Q: What does r²SCAN+rVV10 give for ZnSn(BO3)2 [R-3, #148]?
A: The volume per atom is 10 Å³/atom.

Q: What does r²SCAN+rVV10 give for BiHgO2Cl [P21/m, #11]?
A: The volume per atom is 19 Å³/atom.

Task: estimate the r²SCAN result for ordered TiGa1.5Al0.5 [I-4m2, #119].
Answer: volume per atom 15 Å³/atom

Task: estimate the r²SCAN result for UPtGa5 [P4/mmm, #123].
Answer: volume per atom 18 Å³/atom

Task: estimate the r²SCAN+rVV10 result for PaIr3 [Pm-3m].
Answer: volume per atom 17 Å³/atom
Experiment gives PaIr3 (Pm-3m) a volume of 16.57 Å³/atom (diffraction).

Q: What does r²SCAN give for Zr4Zn3 [P6/mmm, #191]?
A: The volume per atom is 19 Å³/atom.

Task: estimate the r²SCAN result for La3Pd3Cu2 [P-62m].
Answer: volume per atom 22 Å³/atom

Task: estimate the HSE06+D3 result for ZnAlAsS [R3m].
Answer: volume per atom 21 Å³/atom

Q: What does r²SCAN+rVV10 give for TaCd7Zn8Sn16Sb32 [P-4, #81]?
A: The volume per atom is 33 Å³/atom.

Q: What does r²SCAN give for BaNb8O14 [Pbam, #55]?
A: The volume per atom is 12 Å³/atom.

Q: What does r²SCAN give for Ti6AuSn [Pm-3]?
A: The volume per atom is 17 Å³/atom.

Task: estimate the HSE result for Ca4Sb2S [I-42d].
Answer: volume per atom 28 Å³/atom

Task: estimate the r²SCAN result for CaPtAl2 [Cmcm].
Answer: volume per atom 20 Å³/atom

Task: estimate the r²SCAN result for rhombohedral Al4C3 [R-3m, #166].
Answer: volume per atom 11 Å³/atom
In the lab, it shows a volume of 11.42 Å³/atom (diffraction).

Task: estimate the r²SCAN result for Nb4FeP [P4/mcc, #124].
Answer: volume per atom 16 Å³/atom

Task: estimate the r²SCAN result for Ca3Ga2O6 [Pmc21, #26].
Answer: volume per atom 12 Å³/atom

Task: estimate the r²SCAN result for Dy5Hg2Bi [I4/mcm, #140].
Answer: volume per atom 28 Å³/atom

Task: estimate the r²SCAN+rVV10 result for NaScTiO4 [Pmc21, #26].
Answer: volume per atom 11 Å³/atom

Task: estimate the r²SCAN result for Sr8Mn3N8 [C2/m, #12].
Answer: volume per atom 19 Å³/atom

Q: What does r²SCAN give for ordered CaZr0.75Ti0.25V2O8 [I-42m, #121] (non-spin-polarized)?
A: The volume per atom is 12 Å³/atom.

Q: What does r²SCAN give for Pr4Sb3Se [P2/c]?
A: The volume per atom is 32 Å³/atom.

Q: What does r²SCAN give for KAlSe2 [I4/mcm, #140]?
A: The volume per atom is 26 Å³/atom.

Q: What does r²SCAN give for PtSnS [P213, #198]?
A: The volume per atom is 20 Å³/atom.

Task: estimate the HSE result for Cu2ZnO4 [I41/amd, #141].
Answer: volume per atom 11 Å³/atom